AgZnAl2 (10-17) (R-3m); DFT-r2SCAN; vacuum work function 4.27 eV
HoTaN2 (P63/mmc); DFT-r2SCAN; K0 269 GPa
BaPt2 (Fd-3m); DFT-r2SCAN; magnetic moment 0.00 μB per atom
CuTeSe (P213); r2SCAN+rVV10; crystallographic density Dx 7.01 g/cc; energy relative to competing phases 47 meV per atom; crystal binding energy relative to isolated atoms 3.19 eV per atom; N(EF) 0.66 per eV per atom
GeSb4Se7 (P-3m1); DFT-HSE06; theoretical bandgap 0.44 eV
GdHfRh2 (P4/mmm); DFT-r2SCAN; crystallographic density Dx 11.97 g/cc; energy relative to competing phases 7 meV per atom; crystal binding energy relative to isolated atoms 6.19 eV per atom; N(EF) 0.68 per eV per atom
Sn2Te3 (R-3m); r2SCAN+rVV10; formation energy from the elements -0.23 eV per atom
Y2Cu2In (P4/mbm), (001) surface; DFT-r2SCAN; surface energy per unit area 1.35 J/m²
Y3GaO6 (Ia-3); DFT-HSE06; theoretical minimum direct band gap 3.51 eV [experiment: Y3GaO6 (Cmc21): band gap 5.49 eV (powder, UV-visible absorption)]
In15RhGe16Te48 (P312); r2SCAN+rVV10; magnetic moment 0.00 μB per atom
Hg8Cd3WTe12 (P1); r2SCAN+rVV10 (remark: the magnetic order is undecided); maximum local magnetic moment 0.76 μ_B; magnetisation μ0M 0.00 T; magnitude of the spin polarization at the Fermi level 0.00 %; FM stabilisation energy against the most favourable competing order -2 meV per magnetic atom
LaCu5Sn (011) (Pnma); DFT-r2SCAN (remark: on (011), next to Cu and La); DFT-r2SCAN reaction barrier for H2 dissociation from the adsorbed molecular precursor 0.18 eV; Ea(H2(g) dissociative adsorption, r2SCAN) 0.047 eV; adsorption energy ΔE_ads of H2 dissociated into neighboring fragments, calculated with r2SCAN -0.76 eV; energy of the H2 dissociation transition state with the r2SCAN functional 0.05 eV